Simulation summary

r2SCAN meta-GGA run on LaAuSn [P6̄m2, no. 187] finished: energy of formation = -0.9 eV/atom
r2SCAN+rVV10 run on CsSrBi [Pnma] finished: energy of formation = -0.9 eV/atom
DFT (PBE) run on ScNi [Pm3̄m, no. 221] finished: energy of formation = -0.5 eV/atom; vs experiment: formation enthalpy = -89.3 kJ/mol (give or take 0.024, by direct synthesis calorimetry)
DFT (PBE) run on Rb₄HfS₄ [P4̄2₁c, no. 114] finished: energy of formation = -1.4 eV/atom
r2SCAN+rVV10 run on Cs2ZrCl4F2 [C2/m] finished: energy of formation = -2.8 eV/atom
DFT (PBE) run on Cu₂BeAl₂S₅ [C222, no. 21] finished: energy of formation = -0.8 eV/atom
r2SCAN meta-GGA run on LuF₃ [Pnma, no. 62] finished: energy of formation = -4.4 eV/atom; vs experiment: formation enthalpy = -1680 kJ/mol (orthorhombic, 298 K)
r2SCAN meta-GGA run on PuNi₄Cd [F4̄3m, no. 216] finished: energy of formation = -0.2 eV/atom
r2SCAN meta-GGA run on Fe₆BeB₂ [I4/mcm, no. 140] finished: energy of formation = -0.2 eV/atom
r2SCAN+U run on KVWBr₆ [P312, no. 149] finished: energy of formation = -1.1 eV/atom
HSEsol run on defect chalcopyrite CdGa₂Se₄ [I4̄, no. 82] finished: energy of formation = -0.7 eV/atom
r2SCAN+rVV10 run on RbLuO₂ [R3̄m, no. 166] finished: energy of formation = -3.0 eV/atom